high quartz (silicon(IV) oxide) was studied in DFT-PBE, where its mean atomic volume equals 14.0 Å^3/atom. In the lab, SiO2 (P6422) shows a volume of 13.23 Å³/atom (diffraction).
Within DFT-r2SCAN, the point defect Ga_Ge in monoclinic ordered W0.5Mo0.5Ge0.5Si1.5 in Cm (x_Ga = 25%) is found to have a mean density of states in a window of roughly ±0.4 eV centred on E_F of 0.207 states/eV per atom.
A sheet of tetragonal FeTe in P4/nmm (2 layers) was studied in rev-vdW-DF2, where its net spin moment equals 1.00 μB per atom.
TaRhCo2 in P4/mmm was studied in AM05, where its mean density of states in a window of roughly ±0.4 eV centred on E_F equals 0.965 states/eV per atom.
Within DFT-r2SCAN, the (11-20) surface of theta-TaN in P-6m2 (7.3 Å film) is found to have a mean density of states in a window of roughly ±0.2 eV centred on E_F of 0.494 states/eV per atom.
Within r²SCAN+D3(BJ)-ATM+SOC, the point defect Vac_W^{×} (site 1 of 7) in monoclinic TaW7N8 in Pm (32 atoms per supercell) is found to have a mean density of states in a window of roughly ±0.4 eV centred on E_F of 0.362 states/eV per atom.
Within vdW-DF-cx, the point defect Se_I^{×} (site 3 of 4) in monoclinic Sb4SSe3I4 in Pm (24 atoms per supercell) (remark: doubtful: the moment doesn't fit the electron count, so bands are partly filled on this k-mesh) is found to have a total magnetization of the cell of 0.802 μ_B and a largest single-site spin moment (m_max) of 0.236 μ_B.
Within DFT (LDA), tetragonal ordered Sc0.75Ga0.25N(100) surface in I4/mmm (4.5 Å thick film) is found to have a computed min. direct gap of 1.228 eV.